Computed values

WNbC2 (Pmm2) by r2SCAN meta-GGA => density of states within about 0.2 eV of the Fermi energy 0.585 states/eV per atom, mean carrier speed at the Fermi energy 3.854 10⁵ m/s
Ca2ScNbO6 (P4/mmm), at 1.5 GPa by MACE-MPA-0 (machine-learned potential) => volume per atom 13.2 Å³/atom
ZrSiC2 (#156) by PET-OMat-S (machine-learned potential) => heat of formation -0.07 eV/atom
SnMg2SiO6 (#146), (0001) in-plane biaxial strain of +1.5% by DFT (PBE) => electron band mass 0.35 m0
VWGe2 (#25) by PET-OMAD-S (machine-learned potential) (remark: without LO-TO splitting) => maximum zone-center phonon frequency (no LO-TO splitting) 341 cm^-1
CuAu-type PtNi by DFT-LDA => density of states within about 0.2 eV of the Fermi energy 1.744 states/eV per atom, spin polarisation of the electronic states near the Fermi level -39.15 %, highest spin moment of any atom 0.644 μ_B; vs experiment: Ni0.5Pt0.5 (alloy, Fm-3m): ordered moment = 0.28 μB (for Ni, magnetic diffuse neutron scattering)
CsO3Cl (#160), (11-20) in-plane biaxial strain of +1.5% by DFT (PBE) => elastic strain energy 0.176 meV atom⁻¹, ⟨σ_∥⟩ (tension positive) 0.273 GPa
cinnabar-phase CdTe by bond-order (force field) => θ_D from elastic constants 152.5 K; vs experiment: CdTe (cubic, F-43m): Debye temperature = 162 K (300 K)
Hf2LaKO6 (#38) by DFT (PBEsol) => computed bandgap energy 3.48 eV
GaFeSrO4 (#62) by PBE+U => volume per atom 11.6 Å³/atom
Mg2PbI6 (#160), uniaxial strain ∥ [0001]: -2.4% by PET-MAD-S 1.6+D3(BJ) (machine-learned potential) => volume per atom 35.8 Å³/atom
As2Sb2S3Se3 (#160), at a pressure of 1 GPa by optB88-vdW => electron band mass 0.38 m0
Sn3SiGe4 (#156), (11-20) in-plane biaxial strain of -1.2% by GFN1-xTB (tight binding) => elastic strain energy 2.428 meV atom⁻¹, ⟨σ_∥⟩ (tension positive) -1.196 GPa
V3HfO8 (#10) by PET-OMat-S (machine-learned potential) => lowest optical phonon frequency at Γ (imaginary shown as negative) 103.2 cm^-1
3C-SiC, (111) in-plane biaxial strain of +1% by DFT-LDA => elastic strain energy 3.735 meV atom⁻¹, ⟨σ_∥⟩ (tension positive) 5.884 GPa
FeRuBi2O6 (#146) by MACE-MPA-0 (machine-learned potential) (remark: doubtful: the cell's symmetry or starting geometry may have kept it from a lower structure) => bulk elastic modulus 102 GPa